Simulation summary

TiCrB<sub>2</sub> (titanium chromium boride) (Pmc2<sub>1</sub>, orthorhombic) | r²SCAN | volume per atom 9.3 Å^3/atom
Li<sub>4</sub>O<sub>3</sub> (lithium oxide) (R-3m, rhombohedral) | r²SCAN | volume per atom 9.8 Å^3/atom
Nb<sub>4</sub>Ge<sub>3</sub> (niobium germanide) (I4/mcm, tetragonal) | r²SCAN | volume per atom 18.2 Å^3/atom
LiB<sub>5</sub>O<sub>2</sub>N<sub>4</sub> (P-4m2, tetragonal) | r²SCAN | volume per atom 6.3 Å^3/atom
LaCo2F7 (Cm) | r2SCAN+U | volume per atom 12.3 Å^3/atom
BaSe (barium selenide) (Cmcm, orthorhombic) | r2SCAN+rVV10 | volume per atom 33.4 Å^3/atom; vs observed: BaSe (Fm-3m): volume = 35.94 Å³/atom (diffraction)
CsAgFeCrV<sub>2</sub>O<sub>9</sub> (P2<sub>1</sub>/m, monoclinic) | r²SCAN | volume per atom 15.6 Å^3/atom
Cu2AgIn3 (P31m) | r²SCAN | volume per atom 19.2 Å^3/atom
Zn5Co2O8 (Cm) | r2SCAN+U | volume per atom 11.3 Å^3/atom
LiSc<sub>5</sub>P<sub>4</sub>S<sub>2</sub> (R-3m, rhombohedral) | r²SCAN | volume per atom 18.7 Å^3/atom
MgIn<sub>2</sub>SiN<sub>4</sub> (P2<sub>1</sub>, monoclinic) | r²SCAN | volume per atom 13.0 Å^3/atom
Sc<sub>6</sub>Ir<sub>2</sub>B (scandium iridium boride) (P2<sub>1</sub>/c, monoclinic), NM calculation | r²SCAN | volume per atom 19.9 Å^3/atom